Computed values

When Cu1 Mn1 N2 Rb1 (space group P-4m2, tetragonal) (under 1.5 GPa) is calculated with LDA, the net moment is 0.5 μB per atom.
When Co1 Ni1 Te2 (space group P-3m1, trigonal) ([0001] axis strained uniaxially by +1%) is calculated with PBE, the lattice constant a is 3.961 Å, the lattice constant c is 5.342 Å, the density is 8.531 g/cm³, the mean distance to the nearest neighbour is 2.632 Å, the shortest distance from Co to its first shell of neighbours is 2.619 Å and the longest distance from Co to its first shell of neighbours is 2.671 Å.
When Co2 Sn1 Ta1 (space group Fm-3m, cubic) is calculated with LDA (remark: doubtful: the smearing may have much effect on the result), the net moment is 0.3 μB per atom.
We ran PBEsol on rhombohedral BiFeO3 (space group R3c) (at 2.5 GPa) and found that its lowest optical phonon at the zone centre (negative if imaginary) is 94.81 cm⁻¹.
When a sheet of MnPTe3 is calculated with optB86b-vdW, the work function is 4.5 eV.
We ran MACE-MPA-0 (machine-learned potential) on PdNiGe2 (space group Pmn21) (-0.5% uniaxial strain along [001]) and found that its volume is 15 Å³ per atom.
We ran LAK on ordered SrZr0.5Ti0.5O3 (space group Fm-3m, cubic) and found that its energy of formation is -3.6 eV per atom.
We ran PBE on Ti2VMoSi4 (space group Pmm2) and found that its volume is 14 Å³ per atom.
We ran PBEsol on As1 O1 Ru2 (space group Pmm2, orthorhombic) and found that its density of states within about 0.2 eV of the Fermi level is 1.122 states/eV per atom and its mean Fermi velocity is 2.251 10⁵ m/s.
When IrNiSi4 (space group R-3m) (at 2.5 GPa) is calculated with r2SCAN, the density of states within about 0.2 eV of the Fermi level is 0.181 states/eV per atom.
We ran PBEsol on a sheet of ReNbS2Te2 (+3.6% biaxial strain in its plane) (remark: doubtful) and found that its electron affinity is 4.1 eV.
We ran rigid-ion Morse (force field) on ZrTiO4 (space group P-4m2) (remark: without LO-TO splitting) and found that its top optical phonon is 940 cm⁻¹. Experiment gives ZrTiO4 (alloy, Pbcn) a highest zone-centre phonon of 799 cm⁻¹ (Raman spectroscopy).
When Ge5 Si4 Ta1 (space group I-4m2, tetragonal) is calculated with SevenNet-0 (machine-learned potential), the lowest optical phonon at the zone centre (negative if imaginary) is 27.54 cm⁻¹.
When Al4 Ga2 N1 P5 (space group P3m1, trigonal) is calculated with PET-OMAD-S (machine-learned potential), the elastic constant C44 is 35.92 GPa.
We ran PBEsol on ordered Cd0.5Zn0.5MnTe2 (space group Cm, monoclinic) and found that its volume is 31 Å³ per atom.
When Al2 Ir1 (space group I4/mcm, tetragonal) (lattice fixed to that of Al2Cu) is calculated with WC, the net moment is 0.0 μB per atom.